Calculated properties

Task: estimate the r²SCAN result for hexagonal Zr3Ga3C5 [P6_3/mmc, No. 194].
Answer: volume 13 Å^3/atom

Q: What does r²SCAN give for monoclinic Ho4Ni10In21 [C2/m, No. 12]?
A: The volume is 19 Å^3/atom.

Task: estimate the r2SCAN+rVV10 result for orthorhombic Sc5Si6 [Cmmm, No. 65].
Answer: volume 18 Å^3/atom

Q: What does B3LYP give for cubic CuCd15Se16 [Im-3m, No. 229]?
A: The volume is 24 Å^3/atom.

Q: What does LDA give for monoclinic Pd16B3 [C2/c, No. 15]?
A: The volume is 13 Å^3/atom.

Task: estimate the r²SCAN result for cubic Li2Ga3SbO8 [P4_332, No. 212].
Answer: volume 11 Å^3/atom

Q: What does HSE06 give for HfTaN3 [Pnma]?
A: The volume is 10 Å^3/atom.

Task: estimate the r2SCAN+rVV10 result for monoclinic NdSb3Se6 [P2_1/m, No. 11].
Answer: volume 28 Å^3/atom

Task: estimate the r²SCAN result for tau-Hf2Ni21B6.
Answer: volume 10 Å^3/atom

Q: What does HSE06+D3 give for triclinic Au3(NO2)4(NO3)16As [P-1, No. 2]?
A: The volume is 13 Å^3/atom.

Q: What does r2SCAN+rVV10 give for triclinic Hg8Zn3VSe12 [P1, No. 1]?
A: The volume is 27 Å^3/atom.

Q: What does r2SCAN+rVV10 give for orthorhombic In2GeSe4 [I222, No. 23]?
A: The volume is 29 Å^3/atom.

Task: estimate the r2SCANh result for SrSc2O4 [Cmcm].
Answer: volume 13 Å^3/atom

Q: What does r2SCAN+rVV10 give for ZnN2H4Te [P21]?
A: The volume is 13 Å^3/atom.
In the lab, it shows a volume of 13.15 Å³/atom (293 K, diffraction).

Task: estimate the r²SCAN result for monoclinic AlSbO4 [C2/m, No. 12].
Answer: volume 12 Å^3/atom

Q: What does r2SCAN+rVV10 give for trigonal ordered Hg0.2Cd0.8Se [P3m1, No. 156]?
A: The volume is 29 Å^3/atom.

Q: What does r²SCAN give for monoclinic Ga3SiCN3 [Pm, No. 6]?
A: The volume is 11 Å^3/atom.

Q: What does r²SCAN give for monoclinic Sr5FeMo4O15 [C2/m, No. 12]?
A: The volume is 12 Å^3/atom.

Q: What does r2SCAN+rVV10 give for tetragonal Er2Mg3Ru [P4/mmm, No. 123]?
A: The volume is 23 Å^3/atom.

Q: What does r²SCAN give for Sc4C3 [I-43d] (no spin)?
A: The volume is 13 Å^3/atom.

Task: estimate the r²SCAN result for monoclinic Pr2NiZn [P2_1/m, No. 11].
Answer: volume 24 Å^3/atom

Q: What does r²SCAN give for monoclinic Ba6La2In4O15 [Cc, No. 9]?
A: The volume is 18 Å^3/atom.

Task: estimate the r2SCAN+rVV10 result for rhombohedral HoInTe2 [R-3m, No. 166].
Answer: volume 33 Å^3/atom

Task: estimate the r²SCAN result for hexagonal HoPtAs [P6_3/mmc, No. 194].
Answer: volume 20 Å^3/atom